[HSE06] MgAg₂TiSe₄ (I-4), (100) surface, t_film = 14.8 Å: computed direct gap E_g,dir = 1.660 eV
[PBEsol] LiBa₂RuO₆ (Fm-3m) (remark: doubtful): softest optical mode frequency at q = 0 (negative if unstable) = 112.2 1/cm
[PBEsol] K₃TiNb₂O₉ (P-3m1), neutral O self-interstitial, periodic cell with 30 atoms: DOS within ~0.4 eV of E_F = 0.003 states/eV per atom
[PBEsol] SrRhBi (P2₁/m), (010) surface, t_film = 9.0 Å: surface energy γ = 0.93 J/m^2
[r2SCAN] Pd2AuBi, (110) film, about 9 Å thick, with Ag for the outermost Au: workfunction = 4.46 eV
[HSE06] GaAl₄As₅ (I-4m2), (100) surface, t_film = 4.0 Å: electron affinity χ = 3.49 eV
[HSE06] PtAs (P63/mmc): DOS within ~0.2 eV of E_F = 0.433 states/eV per atom, mean magnitude of the group velocity on the Fermi surface = 7.417 10⁵ m/s
[PBEsol] Au₁₄CuGe (Amm2), neutral Au vacancy (site 3 of 7), periodic cell with 32 atoms: DOS within ~0.4 eV of E_F = 0.317 states/eV per atom
[HSE06] Ti4FeZn (P4/mmm): computed band gap = 0.00 eV
[HSE06] KTiPSe₅ (P-1), neutral K self-interstitial, periodic cell with 32 atoms: computed HOMO-LUMO energy gap ΔE_HL = 1.354 eV
[r²SCAN+rVV10] YSc₂Al (P4/mmm): DOS within ~0.4 eV of E_F = 1.176 states/eV per atom
[PBEsol] Pb₅SSe₃Te (Cm), neutral Se vacancy (site 1 of 3), 30-atom simulation cell, with respect to the elemental phases: E_form = 2.16 eV
[r2SCAN] Fe4Pt4Ni5 (P-1): DOS within ~0.4 eV of E_F = 0.596 states/eV per atom, spin polarisation near the Fermi level = -55.25 %, largest local spin magnetic moment μ_spin = 3.306 μ_B
[LDA] Y₂CI₂ (R-3m), isolated sheet, 2 ML: electron affinity χ = 4.92 eV
[r2SCAN] Ti₄CoRu₅Ir₂Al₄ (I4mm), two dopants in close proximity: cell parameter a = 6.033 Å, lattice parameter c = 24.08 Å, shortest Co–Co distance = 2.970 Å
[TM] LiCaMgSiN3 (C2/m), S substituting for N (4-fold site), 1 in 12: computed largest E_g near the Fermi energy = 2.140 eV, computed HOMO-LUMO energy gap ΔE_HL = 0.281 eV; vs lab value: LiCaMgSiN3 (C2/m): band gap 4.6 eV (powder, doped, UV/vis reflectance edge)
[PBEsol] NiAu8 (I4/mmm), (001) surface, 6.0 Å film: mean nearest-neighbour distance = 2.769 Å, slab thickness between the outermost nuclei = 4.020 Å, minimum distance between any two atoms = 2.628 Å
[PBEsol] EuGa₂Al₂ (I4/mmm), (100) surface, t_film = 4.2 Å: net magnetization = 1.46 Bohr magnetons per atom
[PBEsol] Mg₂Y₃Sc (P4/mmm): DOS within ~0.4 eV of E_F = 1.318 states/eV per atom
[N12] Pt₃Sn₂ (Pnma), (001) surface, t_film = 8.8 Å (remark: doubtful): DOS within ~0.2 eV of E_F = 0.616 states/eV per atom
[optPBE-vdW] hexagonal tungsten disilicide (P6₂22), Te at the W position, 1/9 substitution: energy of substitution = 6.10 eV
[BEEF-vdW] MgYPt₂ (Fm-3m): DOS within ~0.4 eV of E_F = 0.445 states/eV per atom
[MACE-MPA-0 (machine-learned potential)] Mo₃ReS₅Se₃ (Cm), neutral S vacancy (site 5 of 5), 24-atom simulation cell, with respect to the elemental phases (remark: doubtful: it includes the strain energy of another functional's geometry): E_form = 2.62 eV
[LDA] rhombohedral Ni3Se2 (R32) (remark: doubtful: it includes the strain energy of another functional's geometry): formation energy per atom = -0.26 eV per atom; vs lab value: formation enthalpy -179.5 kJ/mol (298.15 K, direct reaction calorimetry)
[HSE06] A15 V₃Ni, Pb at the Ni position, 1/8 substitution: energy of substitution = 2.32 eV
[r2SCAN] NiPdSi (P-62m): C44 = 98.98 GPa, ν_VRH = 0.393, longitudinal wave velocity of the polycrystalline aggregate = 5.418 km/s, polycrystalline transverse sound velocity = 2.276 km/s, elastic Debye temperature θ_D = 329.4 K
[r2SCAN] CaZnGe (P63/mmc), Cu substituting for Zn, 1 in 8: DOS within ~0.4 eV of E_F = 0.186 states/eV per atom
[r2SCAN] cadmium bromide, isolated sheet: electron affinity χ = 3.66 eV
[HSE06] CoCu2 (P-6m2) (remark: doubtful: it includes the strain energy of another functional's geometry): formation energy per atom = 0.04 eV per atom
[SevenNet-0 (machine-learned potential)] ScCu₄In₃O₈ (P2/m), neutral Cu vacancy (site 2 of 2), 32-atom simulation cell, with respect to the elemental phases: E_form = 0.95 eV
[r2SCAN] Fe4Pt (I4/m): volume per atom = 12.6 Å³/atom
[MS1] ZnVO3 (P-1): computed band gap = 1.29 eV